RhV8 (I4/mmm, no. 139) / DFT-r2SCAN / ΔHf -0.19 eV atom⁻¹
Nb2CuSb3 (P-4m2, no. 115) / LAK / volume 20.6 Å³/atom
Cs2Ca2SbBi (P4mm, no. 99) / SevenNet-0 (machine-learned potential) (remark: doubtful: it relaxed to a cell whose proportions differ from the given one's by over 8%) / frequency of the lowest Γ-point optical mode (negative values denote imaginary frequencies) 46.26 cm^-1
ZnAg2Br4 (I-4, no. 82) / DFT-HSE06 / Debye temperature from elastic constants 115.0 K
AgYTe2 (C2/m, no. 12) / DFT-PBEsol (remark: doubtful: it relaxed to a cell whose proportions differ from the given one's by over 8%) / me* 0.34 m_0
AuNa4HCl2 (P2/m, no. 10) / LDA (VWN) (remark: doubtful) / hole effective mass (harmonic mean over directions) 1.602 m_0
Al2PSb (P3m1, no. 156), -1.5% uniaxial strain parallel to [11-20] / DFT-HSE06 / computed band gap Eg 0.87 eV
YPSe4 (P-1) / HSE06+D3 / volume 27.7 Å³/atom
Tl2SBr2Cl4 (I4/mmm, no. 139) / optPBE-vdW / max. Γ phonon freq. (computed cell) 310.2 cm^-1
CuSi2P3 (Imm2, no. 44), -2% biaxial strain parallel to (100) / DFT-PBEsol / frequency of the lowest Γ-point optical mode (negative values denote imaginary frequencies) 81.83 cm^-1 / lattice thermal conductivity (κxx + κyy + κzz)/3 at 300 K 27.02 W/m·K / mean κ_lat of the monoisotopic crystal at T = 300 K 27.50 W/m·K
ZnPtHfMg (F-43m, no. 216) / DFT-r2SCAN / ΔHf -0.68 eV atom⁻¹
Sr2SnS4 (P21/m) / DFT (LDA) / ΔHf -1.57 eV atom⁻¹
orthorhombic silicon(IV) sulfide, applied [100]–[010] shear of +5.4% / rev-vdW-DF2 / computed minimum vertical band gap 2.853 eV
RhTiP (P-62m, no. 189) / DFT (LDA) (remark: doubtful: it includes the strain energy of another functional's geometry) / ΔHf -1.22 eV atom⁻¹
iron monoaluminide (FeAl) (Imma, no. 74), +2% biaxial strain parallel to (001) / WC / density of electronic states g(E) within roughly 0.2 eV on either side of the Fermi level 0.757 states/eV per atom / average Fermi velocity 3.068 10⁵ m/s / spin polarisation near the Fermi level -47.68 % / maximum local spin moment 2.010 Bohr magnetons [lab value: unstrained FeAl (Pm-3m): ordered moment = 0 μB (for Fe)]
Ga2CuPd3 (P4/mmm, no. 123) / DFT (LDA) / ΔHf -0.52 eV atom⁻¹